First-principles data

BaGeN₂ (#129) was studied in DFT-PBEsol, where its E_form equals -0.39 eV per atom.
RuCs₂BrCl₅ (#107) was studied in DFT-r2SCAN, where its crystallographic density Dx equals 3.697 g/cc, its average nearest-neighbor distance equals 2.657 Å, its a-axis length equals 7.377 Å, its unit-cell parameter c equals 10.30 Å, its average Br nearest-neighbor distance equals 2.499 Å and its average Cl nearest-neighbor distance equals 2.344 Å.
Within WC, Zn₄CdMgSe₄STe (#1) is found to have an electron band mass of 0.11 m_0.
Within MACE-MPA-0 (machine-learned potential), RhIr₃Fe₂Ta₂ (#69) is found to have an E_form of -0.47 eV per atom.
SrNi2Si2 (I4/mmm) (-2.4% biaxial strain in the (001) plane) was studied in DFT-r2SCAN (remark: without LO-TO splitting), where its maximum zone-center phonon frequency (no LO-TO splitting) equals 373 cm^-1.
AgIrHfSc (#216) was studied in DFT-PBEsol, where its elastic tensor component C44 equals 57.58 GPa, its direction-averaged ωp equals 4.449 eV, its product of resistivity and electron mean free path, averaged over directions equals 10.64 10⁻¹⁶ Ω m², its Hill-averaged Poisson ratio equals 0.380, its longitudinal wave speed cL in a polycrystal equals 4.137 km s⁻¹ and its transverse sound velocity vt of the polycrystalline aggregate equals 1.819 km s⁻¹.
Within DFT-r2SCAN, Al₂GaIn₂As₅ (#119) is found to have a directionally averaged hole effective mass (harmonic mean) of 0.158 m_0.
Within mBJ, Ga₂MnSe₄ (#82) (-3.6% (001) biaxial strain) is found to have a maximum spin magnetic moment on a single atom of 4.222 μB. As measured, unstrained Ga2MnSe4 (I-4) has an ordered moment of 4.8 μB (for Mn, neutron powder diffraction at 4.2 and 3 K).
GaPt₂Mn (#225) was studied in rSCAN, where its magnetic moment per atom equals 1.10 μ_B/atom.
Within DFT-r2SCAN, Sr2YAlAg2Se6 (Cm) is found to have a θD^el of 246.4 K.
TiGeTe₄ (#18) was studied in N12, where its mean atomic volume equals 27.0 A^3/atom.
Sc4Se3STe2 (C2) (+1% biaxial strain in the (010) plane) was studied in PET-MAD-S 1.6+D3(BJ) (machine-learned potential), where its strain energy Es equals 2.020 meV/atom and its average in-plane stress (σxx + σyy)/2 (tensile > 0) equals 1.228 GPa.